formula & space group & case & method & mean atomic volume [Å^3/atom] & experimental value \\
\hline
TiLaNO₂ & I2₁2₁2₁ & - & PBEsol & 12.1 & - \\
Pb₃Ge₅ & Pm & - & r2SCAN & 28.4 & - \\
MnRbSb & P4/nmm & - & PBE & 31.5 & volume = 31.60 Å³/atom (diffraction) \\
Zn3P2 & Pn-3m & at 4 GPa & PET-OMat-S (machine-learned potential) & 17.8 & Zn3P2 (P42/nmc) at ambient pressure: volume = 18.59 Å³/atom (diffraction) \\
ordered In₀.₈Ga₀.₂As & Imm2 & - & r2SCAN & 27.3 & - \\
AlIn₅P₂As₄ & Cm & - & PBE & 27.4 & - \\
Sn3Ge3Si4 & Imm2 & - & SevenNet-0 (machine-learned potential) & 25.3 & - \\
Si₄Ge₃C & P4̄3m & +3% equibiaxial strain in (001) & r2SCAN+rVV10 & 18.6 & - \\